Simulation summary

rhombohedral PbAs2S4 in R-3m, rhombohedral / LDA / CBM effective mass 0.17 m_0
tetragonal ordered Mg0.25Cd0.25Zn0.5Se in I-4m2, tetragonal / PBEsol+U / mean density of states in a window of roughly ±0.2 eV centred on EF 0.186 states/eV per atom
SrCaMg2Ag4 in Pmm2, -1.2% biaxial strain in the (010) plane / r2SCAN-L / mean density of states in a window of roughly ±0.2 eV centred on EF 0.472 states/eV per atom
rhombohedral LiCa2AgCl6 in R3, rhombohedral, at p = 0.5 GPa / N12 / theoretical lowest direct bandgap 4.134 eV
orthorhombic Au2Ni2SnBi in Cmcm, orthorhombic / PET-OMat-S (machine-learned potential) (remark: without LO-TO splitting) / maximum zone-center phonon frequency (no LO-TO splitting) 202 cm^-1
tetragonal WPd4 in I4/m, tetragonal / EAM (force field) / volume 15.6 Å3/atom
fcc Ir in Fm-3m / optB88-vdW / mean density of states in a window of roughly ±0.2 eV centred on EF 0.983 states/eV per atom / Fermi velocity averaged over the Fermi surface 7.517 10⁵ m/s
FeSi-type CrSi, (110) plane strained biaxially by -1.5% / vdW-DF2 (remark: doubtful: the average over energy may be far from the value at the Fermi level itself, and can even change the other way) / mean density of states in a window of roughly ±0.2 eV centred on EF 1.035 states/eV per atom
monoclinic MnPd2Co3 in C2/m, monoclinic / MACE-MPA-0 (machine-learned potential) / Voigt–Reuss–Hill shear modulus 75.81 GPa / aggregate Young's modulus Y (VRH) 195.8 GPa / Poisson's ratio (Hill) 0.291 / polycrystalline longitudinal sound velocity 5.214 km/s / transverse wave speed cT in a polycrystalline solid 2.829 km/s / Debye temperature ΘD from the average sound velocity 399.8 K
monoclinic Pb5SnS6 in P2/m, monoclinic, at p = 3 GPa / HSE / theoretical lowest direct bandgap 0.274 eV
hexagonal La3PdGa5 in P-62m, hexagonal / PET-OMat-S (machine-learned potential) / Voigt–Reuss–Hill shear modulus 30.02 GPa / aggregate Young's modulus Y (VRH) 77.51 GPa / C11 82.35 GPa / C12 44.70 GPa / C13 48.49 GPa / C33 115.8 GPa
C13H11Br2N2Sb in Cm, at 4 GPa / HSE / theoretical lowest direct bandgap 2.919 eV
monoclinic Ag2Pd3Sn in C2/m, monoclinic / r²SCAN / average Pd-site bond length (12 nearest neighbors) 2.870 Å
tetragonal ordered BaIn2.5Al1.5 in P-4m2, tetragonal, (001) plane strained biaxially by -1.5% / MACE-MPA-0 (machine-learned potential) / energy difference ΔE with respect to the unstrained lattice 2.142 meV atom⁻¹ / mean biaxial stress (tension positive) -0.849 GPa
monoclinic ordered Cd0.4Zn0.6Se0.2S0.2Te0.6 in Cm, monoclinic / HSE (remark: doubtful: it includes the strain energy of another functional's geometry) / configurational energy relative to the ordered Cm structure containing 67% unlike pairs -8.607 meV atom⁻¹
orthorhombic MgV2O5 in Cmcm, orthorhombic, +1.2% axial strain in the [001] direction / vdW-DF-cx / net magnetic moment μ 0.25 Bohr magnetons per atom
Cd4HgS4Te in Imm2 / Stillinger-Weber (force field) (remark: without LO-TO splitting) / maximum zone-center phonon frequency (no LO-TO splitting) 376 cm^-1
tetragonal Pd12AuGe3 in P4/mmm, tetragonal / r²SCAN / R(589 nm) 65.46 % / index of refraction n for 589 nm light 3.117 / extinction coefficient at 589 nm 4.376 / index of refraction n for 193 nm light 1.259 / extinction coefficient at 193 nm 1.707
Rb2MgHgF6 in Fm-3m / r²SCAN / lowest zone-center optical phonon frequency (negative if imaginary) 56.24 cm^-1
YFe2Ge2 in I4/mmm, +0.75% biaxial strain in the (001) plane / MACE-MPA-0 (machine-learned potential) / energy difference ΔE with respect to the unstrained lattice 0.437 meV atom⁻¹ / mean biaxial stress (tension positive) 0.546 GPa
rhombohedral NaTbTe2 in R-3m, rhombohedral / r²SCAN (remark: doubtful: the cells may be in different spin or electronic states, so their differences needn't come from the stated change) / theoretical bandgap 0.00 eV
orthorhombic Pd3Cu3Au2 in Cmmm, orthorhombic, (001) plane strained biaxially by +1% / r²SCAN / cell length a 7.532 Å / lattice parameter b 7.922 Å / c 3.881 Å / density ρ 12.96 g/cm³ / nearest-neighbor distance averaged over all atoms 2.668 Å / shortest Cu–neighbor distance in the first coordination shell 2.609 Å
trigonal PbZnS2O8 in P-3, trigonal / GGA-PBEsol / C13 36.65 GPa / C33 92.56 GPa / C44 28.85 GPa / Poisson's ratio (Hill) 0.246 / polycrystalline longitudinal sound velocity 4.083 km/s / transverse wave speed cT in a polycrystalline solid 2.371 km/s
Ag12CuIn3 in P4/mmm, -1.2% uniaxial strain along [110] / r²SCAN (remark: doubtful) / energy difference ΔE with respect to the unstrained lattice 0.867 meV atom⁻¹
Mn4C in Pm-3m, on the lattice of Mn4N / GGA-PBEsol (remark: doubtful) / C44 145.0 GPa / largest local spin magnetic moment μ_spin 3.002 μ_B / Poisson's ratio (Hill) 0.214 / polycrystalline longitudinal sound velocity 8.085 km/s / transverse wave speed cT in a polycrystalline solid 4.875 km/s / Debye temperature ΘD from the average sound velocity 744.7 K
MnTe in P63/mmc / GGA-PBEsol (remark: not the ground state) / formation energy -0.01 eV/atom; vs measured: formation enthalpy = -109 kJ/mol (at 298 K, from electromotive forces at 300–450 K)
tetragonal ZrGeO4 in P4/nbm, tetragonal, (001) plane strained biaxially by -1% / rigid-ion Morse (force field) / energy difference ΔE with respect to the unstrained lattice 3.571 meV atom⁻¹ / mean biaxial stress (tension positive) -5.630 GPa
orthorhombic ordered In0.875Al0.125P in Amm2, orthorhombic / HSE / theoretical lowest direct bandgap 1.675 eV
monoclinic ordered Ga1.5Al0.5NAs in Pm, monoclinic / LDA / mean density of states in a window of roughly ±0.2 eV centred on EF 0.036 states/eV per atom
tetragonal Y3CoAg2 in P4/mmm, tetragonal / r2SCAN+rVV10 / net magnetic moment μ 0.11 Bohr magnetons per atom
triclinic C15H15N3O2 in P-1, triclinic / PBEsol+D3(BJ) (remark: doubtful) / CBM effective mass 4.85 m_0
orthorhombic ordered In0.8Al0.2P0.8Sb0.2 in Imm2, orthorhombic, at p = 2 GPa / HSEsol / theoretical bandgap 1.07 eV